Computed values

With HSE06, we obtain for K<sub>3</sub>Ag<sub>3</sub>Bi<sub>2</sub> (space group R-3m) a calculated band gap of 1.48 eV.

Calculations on GaSe:Cd ([Cd] = 10^17.1 cm⁻³, growth temperature 700 °C, anion share 1) with VASP (PBEsol with hybrid band edges) (remark: in holes, at the solubility limit) yield a log10 of the doping limit per cm³ of 16.30.

Calculations on Nd<sub>3</sub>CuAl<sub>5</sub> (space group Imma) with r2SCAN (remark: 4f moments left out) yield a net moment of 0.00 μB per atom.

With PBEsol, we obtain for La<sub>2</sub>Co<sub>2</sub>AlGe (space group P4mm) an energy of formation of -0.48 eV per atom.

With rev-vdW-DF2, we obtain for ThTe<sub>3</sub> (space group P2<sub>1</sub>/m) a calculated least direct gap of 0.48 eV.

With r2SCAN, we obtain for ErLuCl6 (space group R-3) (remark: 4f moments left out) a net moment of 0.00 μB per atom.

With r2SCAN, we obtain for Ho<sub>2</sub>NiSb<sub>2</sub> (space group P-4m2) a volume of 24.3 Å³ per atom.

Calculations on YInF<sub>6</sub> (space group P-6) with HSE06 yield a calculated band gap of 7.17 eV.

With r2SCAN+rVV10, we obtain for the (001) surface of ThSiTe (space group I4/mmm) a surface energy of 0.38 J/m².

Calculations on Ba<sub>3</sub>SrO<sub>4</sub> (space group Pm-3m) with r2SCAN yield a density of 5.74 g/cm³, an energy above competing phases of 36 meV/atom and a cohesive energy of 5.19 eV/atom.

Calculations on Y<sub>2</sub>WO<sub>6</sub> (space group Ccce) with r2SCAN yield a calculated band gap of 3.28 eV.

With r2SCAN, we obtain for BaAuSi (space group Immm) an energy above competing phases of 33 meV/atom and a states at Fermi level of 0.51 per eV per atom.

With r2SCAN, we obtain for Ba6Nb2O11 (space group Cm) a calculated band gap of 3.61 eV.

Calculations on BaZnTiSe<sub>4</sub> (space group P4/nbm) with r2SCAN+rVV10 yield a volume of 29.1 Å³ per atom.

With r2SCAN, we obtain for RaO (space group P6<sub>3</sub>/mmc) a volume of 22.7 Å³ per atom.

With r2SCAN, we obtain for MgPd<sub>2</sub>Sn (space group Fm-3m) a density of 8.85 g/cm³, an energy above competing phases of -19 meV/atom, a cohesive energy of 3.96 eV/atom and a states at Fermi level of 0.33 per eV per atom.

Calculations on Si: the Si(001) surface with 6 F added, structure f66d45 with our DFT code (PBEsol) yield an energy from the start of -2.84 eV.

With r2SCAN, we obtain for the (100) surface of L10 AgAu (space group P4/mmm) a surface energy of 1.04 J/m².

With PBE, we obtain for Cu<sub>3</sub>ZnTe<sub>4</sub> (space group P-3m1) a net moment of 0.00 μB per atom.

With r2SCAN, we obtain for Ce<sub>2</sub>N<sub>2</sub>Te (space group I4/mmm) an energy of formation of -1.79 eV per atom.

With PET-MAD, by classical dynamics, we obtain for LuHfF<sub>7</sub> (space group P4<sub>2</sub>mc) (element: F, temperature: 800, vacancies: 0) (remark: an upper limit) a log10 of F's tracer diffusion coefficient (or its upper limit) at 800 K in the perfect crystal, in dynamics under a universal potential of -5.93 cm²/s and a log10 of F's ionic conductivity (or its upper limit) at 800 K in the perfect crystal, in dynamics under a universal potential of -1.15 S/cm.

Calculations on K<sub>3</sub>VO<sub>4</sub> (space group Pnma) with r2SCAN yield a volume of 18.1 Å³ per atom. Experimentally, K3VO4 (I-42m) has a volume of 17.82 Å³/atom (diffraction).

With r2SCAN, we obtain for KAsF6 (space group R-3) a calculated band gap of 6.54 eV.

Calculations on LiAlS<sub>2</sub> (space group F-43m) with r2SCAN yield a net moment of 0.00 μB per atom.